DFT results

cubic PbTiO3 in Pm-3m by vdW-DF-cx → lowest optical phonon frequency at Γ (imaginary shown as negative) -126.3 cm^-1
zinc tin nitride in R3m, no. 160 by DFT (PBEsol) → formation energy per atom 0.0 eV per atom
Ba2ZrTiO6 in P4/mmm by hybrid DFT (HSE06) → calculated band gap Eg 3.7 eV [lab value: Ba2ZrTiO6 (alloy, Pm-3m): band gap = 3.3 eV (diffuse reflectance)]
Ga2AlP3 in P3m1, no. 156 by PET-OMat-S (machine-learned potential) → average volume per atom 21 Å3/atom
Sr2HfTiO6 in Pmm2, no. 25 by DFT (PBE) → formation energy per atom -3.2 eV per atom
TbNiAs2 in P4/nmm, no. 129 by DFT (PBE) → lattice parameter a 3.966 Å, unit-cell parameter c 9.431 Å
Ta2Cr3CN4 in Amm2, no. 38 by DFT (r2SCAN) → magnetic moment 0.2 μB/atom
GeSi7 in P-43m, no. 215, -1.2% (001) biaxial strain by PET-MAD-S 1.6 (machine-learned potential) → lowest optical phonon frequency at Γ (imaginary shown as negative) 134.5 cm^-1
MnFe3 in P4/mmm, no. 123 by DFT (PBEsol) → lowest optical phonon frequency at Γ (imaginary shown as negative) 207.5 cm^-1
InCd3 in Pm-3m, no. 221, constrained to the NbCd3 lattice by PET-OMat-S (machine-learned potential) → isotropic shear modulus μ (Hill approximation) 10.95 GPa, VRH Young's modulus 31.64 GPa, c11 124.1 GPa, c12 80.56 GPa, c44 6.65 GPa, ν_VRH 0.445
GeSiCSn in Pmm2, no. 25, under 5 GPa by rSCAN → electronic density of states near the Fermi level (within about 0.2 eV) 0.241 states/eV per atom, mean Fermi velocity ⟨vF⟩ 8.995 10⁵ m/s
L12 Cu3Ag, +2% biaxial strain parallel to (001), zero out-of-plane strain by TPSS → electronic density of states near the Fermi level (within about 0.2 eV) 0.285 states/eV per atom, strain energy 5.487 meV/atom, average in-plane normal stress (+ tensile, − compressive) 5.441 GPa
orthorhombic magnesium silicon nitride, +2% biaxial strain parallel to (010), zero out-of-plane strain by DFT (PBEsol) → calculated band gap Eg 3.7 eV [lab value: unstrained MgSiN2 (Pna21): band gap = 5.6 eV (X-ray emission and absorption)]
ScAg2Mg in Fm-3m, -2.4% biaxial strain in the (110) plane by DFT (PBEsol) → electronic density of states near the Fermi level (within about 0.2 eV) 0.649 states/eV per atom, mean Fermi velocity ⟨vF⟩ 5.196 10⁵ m/s, strain energy 11.61 meV/atom, average in-plane normal stress (+ tensile, − compressive) -4.380 GPa
SnGeO4 in Cmmm, +3% biaxial strain in the (010) plane by CHGNet 0.3.0 (machine-learned potential) → average volume per atom 12 Å3/atom
CuSnO2 in P4mm by PBE+D3(BJ) (remark: doubtful) → average volume per atom 16 Å3/atom
Bi2TaNbO8 in Pm by DFT (PBE) → formation energy per atom -1.9 eV per atom
In3As2Sb in I-4m2 by DFT (PBE) (remark: doubtful) → mass density 5.403 g/cm³
Hf4MoN5 in R-3m, no. 166 by MACE-MPA-0 (machine-learned potential) → lowest optical phonon frequency at Γ (imaginary shown as negative) 70.66 cm^-1
CdAl in Fd-3m, no. 227 by PET-MAD-S 1.6 (machine-learned potential) → formation energy per atom 0.2 eV per atom
Hf2ZrTiS8 in P-42m, at 10 GPa by mBJ (remark: doubtful) → mh* (harmonic average over directions) 0.643 mₑ
Ga2InBAs4 in Pm, no. 6, +1.2% (001) biaxial strain by GFN1-xTB (tight binding) → strain energy 2.407 meV/atom, average in-plane normal stress (+ tensile, − compressive) 1.508 GPa
CrTaO4 in Cmcm by DFT (PBE) → average volume per atom 13 Å3/atom
cubic trilithium bismuthide by GW (G₀W₀@PBE) → calculated band gap Eg 0.8 eV [lab value: band gap = 0.7 eV (thermal gap)]